SevenNet-l3i5 (machine-learned potential) run on PbZnTe2 (R-3m, rhombohedral) finished: volume = 29.4 Å³ per atom
rigid-ion Morse (force field) run on Ruddlesden-Popper Sr2SnO4 (I4/mmm) (remark: without LO-TO splitting) finished: highest zone-center phonon frequency = 752 cm⁻¹
PBE+D3(BJ) run on 2H-WSe2 (P63/mmc), +2.4% biaxial strain in the (0001) plane finished: lattice constant a = 3.359 Å, lattice constant c = 12.68 Å, density = 9.162 g/cm³, mean distance to the nearest neighbour = 2.551 Å, shortest distance from Se to its first shell of neighbours = 2.551 Å, longest distance from Se to its first shell of neighbours = 2.551 Å [experiment: unstrained WSe2 (P63/mmc): density 9.32 g/cm³; unstrained WSe2 (hexagonal, P63/mmc): a = 3.29, c = 12.95 Å]
GGA-PBE run on Nb6PtPd (P4/mmm, tetragonal), under biaxial strain of +1% in the (110) plane, other dimensions fixed finished: density of states within about 0.2 eV of the Fermi level = 1.057 states/eV per atom, energy relative to the unstrained cell = 3.822 meV/atom, mean in-plane stress, positive in tension = 4.079 GPa
r2SCAN+rVV10 run on Ge2Sc2S5 (P-3m1, trigonal) finished: mean electron effective mass = 0.42 electron masses
GGA-PBE run on AlB2-type TaB2 (remark: without LO-TO splitting) finished: highest zone-center phonon frequency = 802 cm⁻¹
LDA run on chalcopyrite ZnGeAs2, uniaxial strain ε = +0.5% along [001] (remark: without LO-TO splitting) finished: highest zone-center phonon frequency = 278 cm⁻¹ [experiment: unstrained ZnGeAs2 (I-42d): highest zone-centre phonon 276 cm⁻¹ (room-temperature micro-Raman)]
GGA-PBEsol run on LiAgO2 (C2/m, monoclinic), P = 10 GPa finished: volume = 9.6 Å³ per atom